Simulation summary

Experimentally, EuAgSeF (P4/nmm) has a volume of 19.89 Å³/atom (293 K, diffraction).
Task: estimate the SevenNet-0 (machine-learned potential) result for EuAgSeF (space group No. 129).
Answer: average volume per atom 20 A^3/atom

Task: estimate the PET-MAD-S 1.6 (machine-learned potential) result for Hf2ZrTiN2 (space group Amm2).
Answer: average volume per atom 15 A^3/atom